VAg$_{4}$ (C2/m, #12) by PBEsol => length of lattice vector a 8.990 Å, lattice parameter b 4.006 Å, lattice constant c 6.366 Å, D$_{calc}$ 9.840 g/cm3, nearest-neighbor distance averaged over all atoms 2.819 Å, interaxial angle β in the conventional cell 134.7 deg
LiScRhSb (F$\bar{4}$3m, #216) by r2SCAN => length of lattice vector a 6.407 Å, D$_{calc}$ 6.984 g/cm3, nearest-neighbor distance averaged over all atoms 2.774 Å
Sr$_{3}$Sc$_{4}$O$_{9}$ (R3, #146) by PBEsol => length of lattice vector a 5.649 Å, lattice constant c 23.55 Å, D$_{calc}$ 4.490 g/cm3, nearest-neighbor distance averaged over all atoms 2.141 Å
In4Al3P5As2 (R3m) by HSE06 => length of lattice vector a 4.079 Å, lattice constant c 70.08 Å, D$_{calc}$ 4.168 g/cm3, nearest-neighbor distance averaged over all atoms 2.454 Å, shortest bond length from P to its first coordination sphere 2.358 Å, longest P bond length in the first coordination shell 2.562 Å
C$_{2}$H$_{9}$N$_{4}$O$_{4}$P (Cc, #9), under 1 GPa by HSE06+D3 => length of lattice vector a 6.537 Å, lattice parameter b 6.555 Å, lattice constant c 16.03 Å, D$_{calc}$ 1.792 g/cm3, nearest-neighbor distance averaged over all atoms 1.139 Å, shortest bond length from N to its first coordination sphere 1.012 Å [lab value: C2H9N4O4P (Cc): a = 6.683, b = 6.753, c = 16.243 Å (single crystal, 80 K, single-crystal X-ray diffraction, on the paper's own axes)]
AlBN$_{2}$ (P$\bar{4}$m2, #115), (110) biaxial strain, ε = +3% by PBEsol => length of lattice vector a 2.798 Å, lattice constant c 8.470 Å, D$_{calc}$ 3.301 g/cm3, nearest-neighbor distance averaged over all atoms 1.731 Å, shortest bond length from N to its first coordination sphere 1.654 Å, longest N bond length in the first coordination shell 1.867 Å
HfZr3Ti3In (P3m1) by r2SCAN => length of lattice vector a 6.201 Å, lattice constant c 9.941 Å, D$_{calc}$ 7.129 g/cm3, nearest-neighbor distance averaged over all atoms 2.990 Å
Al$_{2}$TaNbO$_{8}$ (Cm, #8), (100) biaxial strain, ε = -3% by r2SCAN => length of lattice vector a 12.40 Å, lattice parameter b 3.659 Å, lattice constant c 6.277 Å, D$_{calc}$ 5.541 g/cm3, nearest-neighbor distance averaged over all atoms 1.839 Å, shortest bond length from Nb to its first coordination sphere 1.781 Å
CrFe2Ru (I4/mmm) by PBEsol (remark: doubtful) => length of lattice vector a 3.542 Å, lattice constant c 7.206 Å, D$_{calc}$ 9.726 g/cm3, nearest-neighbor distance averaged over all atoms 2.505 Å, minimum nearest-neighbour distance for Ru 2.505 Å
1T-PtSe$_{2}$, (0001) biaxial strain, ε = +0.75% by r²SCAN+D3(BJ) => length of lattice vector a 3.761 Å, lattice constant c 5.106 Å, D$_{calc}$ 9.373 g/cm3, nearest-neighbor distance averaged over all atoms 2.520 Å, shortest bond length from Se to its first coordination sphere 2.520 Å, longest Se bond length in the first coordination shell 2.520 Å [lab value: unstrained PtSe2 (CdI2 type, P-3m1): a = 3.73, c = 5.07 Å (X-ray diffraction); unstrained PtSe2 (P-3m1): density = 9.53 g/cm³]
LaLuP$_{2}$ (P4/mmm, #123) by r2SCAN => length of lattice vector a 4.124 Å, lattice constant c 5.814 Å, D$_{calc}$ 6.312 g/cm3, nearest-neighbor distance averaged over all atoms 2.907 Å
Ba$_{2}$YAgO$_{4}$ (P4/mmm, #123) by HSE06 => length of lattice vector a 4.326 Å, lattice constant c 8.597 Å, D$_{calc}$ 5.527 g/cm3, nearest-neighbor distance averaged over all atoms 2.275 Å, shortest bond length from O to its first coordination sphere 2.006 Å, longest O bond length in the first coordination shell 2.163 Å
Sr2YScAu4Zn4 (C2/m) by r2SCAN => length of lattice vector a 17.00 Å, lattice parameter b 4.512 Å, lattice constant c 7.833 Å, D$_{calc}$ 8.460 g/cm3, nearest-neighbor distance averaged over all atoms 2.789 Å, interaxial angle β in the conventional cell 117.4 deg
Pt$_{3}$Pd$_{2}$Cu (P$\bar{3}$m1, #164), under 3 GPa by r2SCAN => length of lattice vector a 2.732 Å, lattice constant c 13.42 Å, D$_{calc}$ 16.50 g/cm3, nearest-neighbor distance averaged over all atoms 2.675 Å, shortest bond length from Pd to its first coordination sphere 2.732 Å, longest Pd bond length in the first coordination shell 2.805 Å
Co$_{2}$WSi$_{2}$ (I4/mmm, #139) by PBEsol => length of lattice vector a 3.518 Å, lattice constant c 9.831 Å, D$_{calc}$ 9.768 g/cm3, nearest-neighbor distance averaged over all atoms 2.303 Å
ScInAl$_{2}$N$_{4}$ (Cmmm, #65), under 3 GPa by HSE06 => length of lattice vector a 6.114 Å, lattice parameter b 8.654 Å, lattice constant c 3.079 Å, D$_{calc}$ 5.500 g/cm3, nearest-neighbor distance averaged over all atoms 2.153 Å, shortest bond length from Al to its first coordination sphere 2.164 Å
La$_{4}$Ge$_{2}$SSe (Cmmm, #65), under 1 GPa by r2SCAN => length of lattice vector a 8.654 Å, lattice parameter b 12.20 Å, lattice constant c 4.324 Å, D$_{calc}$ 5.906 g/cm3, nearest-neighbor distance averaged over all atoms 3.037 Å, shortest bond length from La to its first coordination sphere 3.022 Å
Pb$_{2}$Cd$_{3}$SeTe$_{4}$ (I4mm, #107), under 3 GPa by r2SCAN => length of lattice vector a 4.344 Å, lattice constant c 30.04 Å, D$_{calc}$ 7.855 g/cm3, nearest-neighbor distance averaged over all atoms 2.923 Å, shortest bond length from Te to its first coordination sphere 2.839 Å, longest Te bond length in the first coordination shell 3.180 Å
Ti2CuAl (P21/m) by r2SCAN => length of lattice vector a 5.656 Å, lattice parameter b 2.881 Å, lattice constant c 7.955 Å, D$_{calc}$ 5.089 g/cm3, nearest-neighbor distance averaged over all atoms 2.624 Å, interaxial angle β in the conventional cell 110.3 deg
RbLiGeF$_{6}$ (P312, #149), (11$\bar{2}$0) biaxial strain, ε = +1% by HSE06 => length of lattice vector a 5.221 Å, lattice constant c 6.140 Å, D$_{calc}$ 3.225 g/cm3, nearest-neighbor distance averaged over all atoms 1.947 Å, shortest bond length from Li to its first coordination sphere 2.041 Å, longest Li bond length in the first coordination shell 2.069 Å
Ru$_{2}$Ni$_{6}$Si$_{3}$Ge (Pm, #6) by r2SCAN => length of lattice vector a 5.576 Å, lattice parameter b 3.613 Å, lattice constant c 6.955 Å, D$_{calc}$ 8.429 g/cm3, nearest-neighbor distance averaged over all atoms 2.299 Å, interaxial angle β in the conventional cell 90.10 deg
C$_{24}$H$_{28}$N$_{2}$O$_{4}$ (C2/c, #15), under 2 GPa by r²SCAN+D3(BJ) => length of lattice vector a 24.39 Å, lattice parameter b 5.212 Å, lattice constant c 17.80 Å, D$_{calc}$ 1.462 g/cm3, nearest-neighbor distance averaged over all atoms 1.145 Å, shortest bond length from H to its first coordination sphere 1.025 Å [lab value: C24H28N2O4 (C2/c): a = 25.558, b = 5.754, c = 18.256 Å (single crystal, 173 K, single-crystal X-ray diffraction, on the paper's own axes)]
Hf$_{3}$TiTa$_{4}$Si$_{4}$ (Amm2, #38) by r2SCAN => length of lattice vector a 5.384 Å, lattice parameter b 5.383 Å, lattice constant c 14.44 Å, D$_{calc}$ 11.26 g/cm3, nearest-neighbor distance averaged over all atoms 2.699 Å, shortest bond length from Hf to its first coordination sphere 2.698 Å
BaSr3SeTe3 (Amm2) by HSE06 => length of lattice vector a 4.714 Å, lattice parameter b 13.40 Å, lattice constant c 9.447 Å, D$_{calc}$ 4.796 g/cm3, nearest-neighbor distance averaged over all atoms 3.284 Å, shortest bond length from Ba to its first coordination sphere 3.319 Å
Ge3SiC4 (P-6m2), +2% uniaxial strain along [11-20] by r²SCAN+rVV10 => length of lattice vector a 3.184 Å, lattice constant c 13.75 Å, D$_{calc}$ 3.993 g/cm3, nearest-neighbor distance averaged over all atoms 1.841 Å, shortest bond length from Si to its first coordination sphere 1.837 Å, longest Si bond length in the first coordination shell 1.857 Å
InAl$_{2}$C (P6$_{3}$/mmc, #194) by r2SCAN => length of lattice vector a 3.125 Å, lattice constant c 13.94 Å, D$_{calc}$ 5.093 g/cm3, nearest-neighbor distance averaged over all atoms 2.319 Å, shortest bond length from Al to its first coordination sphere 2.076 Å, longest Al bond length in the first coordination shell 2.076 Å
Li$_{2}$Ba$_{2}$SbBi (P$\bar{6}$m2, #187) by HSE06 => length of lattice vector a 4.949 Å, lattice constant c 9.195 Å, D$_{calc}$ 5.272 g/cm3, nearest-neighbor distance averaged over all atoms 3.122 Å, shortest bond length from Ba to its first coordination sphere 3.651 Å, longest Ba bond length in the first coordination shell 3.684 Å
InGa2NAs2 (P3m1) by r2SCAN => length of lattice vector a 3.847 Å, lattice constant c 19.26 Å, D$_{calc}$ 5.626 g/cm3, nearest-neighbor distance averaged over all atoms 2.278 Å
Ta$_{7}$V (Pmmm, #47), (100) biaxial strain, ε = -1.6% by r2SCAN => length of lattice vector a 3.332 Å, lattice parameter b 4.571 Å, lattice constant c 9.099 Å, D$_{calc}$ 15.79 g/cm3, nearest-neighbor distance averaged over all atoms 2.780 Å, shortest bond length from V to its first coordination sphere 2.726 Å
NiAgCu$_{2}$ (P2/m, #10), (100) biaxial strain, ε = +1% by r2SCAN => length of lattice vector a 4.445 Å, lattice parameter b 2.694 Å, lattice constant c 4.538 Å, D$_{calc}$ 9.487 g/cm3, nearest-neighbor distance averaged over all atoms 2.599 Å, shortest bond length from Ni to its first coordination sphere 2.599 Å
wolframite-type NiMoO$_{4}$, uniaxial [010] strain of +1.6% by HSE06 => length of lattice vector a 4.579 Å, lattice parameter b 5.777 Å, lattice constant c 4.839 Å, D$_{calc}$ 5.674 g/cm3, nearest-neighbor distance averaged over all atoms 1.849 Å, shortest bond length from Ni to its first coordination sphere 2.040 Å
MgAl$_{10}$O$_{16}$ (R3m, #160), uniaxial [1$\bar{1}$00] strain of +0.8% by HSE06 => length of lattice vector a 5.685 Å, lattice constant c 27.07 Å, D$_{calc}$ 3.636 g/cm3, nearest-neighbor distance averaged over all atoms 1.816 Å, shortest bond length from Al to its first coordination sphere 1.748 Å, longest Al bond length in the first coordination shell 2.027 Å